Calculated properties

formula  space group  method  remark  net magnetization [Bohr magnetons per atom]  experiment
CdBe$_4$Te$_5$  I$\bar{4}$m2, #119  DFT-HSE06  -  0.00  -
HgPb$_2$Bi$_2$  I4/mmm, #139  r²SCAN+rVV10  -  0.00  -
Mg2CdZn2S5  Imm2  r²SCAN+rVV10  -  0.00  -
Bi$_{12}$OsO$_{20}$  I23, #197  DFT-r2SCAN  -  0.00  -
Mo2Co3Si  P63/mmc  DFT-PBEsol  -  0.00  -
Ca$_4$Al$_6$O$_{13}$  I$\bar{4}$3m, #217  r²SCAN+U  -  0.00  -
CuGa3P2Se2  Cmm2  DFT-HSE06  -  0.00  -
Y$_5$Te$_4$I  I4/m, #87  r²SCAN+rVV10  -  0.00  -
monoclinic V$_6$C$_5$  C2/m, #12  DFT-r2SCAN  -  0.00  -
CdAl4As4Se  Imm2  DFT-r2SCAN  -  0.00  -
TlGdMo$_2$O$_8$  Pbcn, #60  r²SCAN+U  the magnetic order is undecided  0.00  -
Nd$_3$B$_2$N$_3$  Cmmm, #65  DFT-r2SCAN  4f moments left out  0.00  -
Ni15PtGe4  P4/mmm  DFT-r2SCAN  the magnetic order is undecided  0.21  -
MgIn$_2$SnSb$_4$  I$\bar{4}$2m, #121  HSEsol  -  0.00  -
V$_3$C  Cmcm, #63  DFT-r2SCAN  -  0.00  -
TlTiTaO$_5$  Pnma, #62  r²SCANh  -  0.00  -
gray As  R$\bar{3}$m, #166  DFT (LDA)  -  0.00  -
monoclinic SrBiO$_3$  -  r²SCAN+rVV10  -  0.00  -
La$_2$HfO$_5$  Pnma, #62  DFT-HSE06  -  0.00  -
In$_4$AsP$_3$  Amm2, #38  r²SCAN+rVV10  -  0.00  -
Ti$_2$VO$_4$  C2/c, #15  r²SCAN+U  -  0.00  -
Mg$_7$In$_5$  C2/m, #12  DFT-r2SCAN  -  0.00  -
WO$_3$  P2$_1$/c, #14  r²SCANh  -  0.00  -
Pd4Au3  C2/m  DFT-r2SCAN  -  0.00  -
ThSbSe  P4/nmm, #129  rev-vdW-DF2  -  0.00  -
Sc$_3$GaC  Pm$\bar{3}$m, #221  DFT-r2SCAN  -  0.00  -
Zr6BN4  C2/m  DFT-r2SCAN  -  0.00  -
SnO2  P-3m1  r²SCAN+rVV10  -  0.00  -
Pr3InO  Pm-3m  r²SCAN+rVV10  4f moments left out  0.00  -
Nd$_3$Co$_{13}$B$_2$  P6/mmm, #191  DFT-r2SCAN  4f moments left out; the magnetic order is undecided  0.95  saturation moment per atom = 1.156 μB (1.5 K, magnetisation)
Mg$_2$Al$_2$TeSe$_4$  P$\bar{3}$m1, #164  rev-vdW-DF2  -  0.00  -
Fe$_5$Co$_4$Ge  C2/m, #12  DFT-r2SCAN  -  2.06  -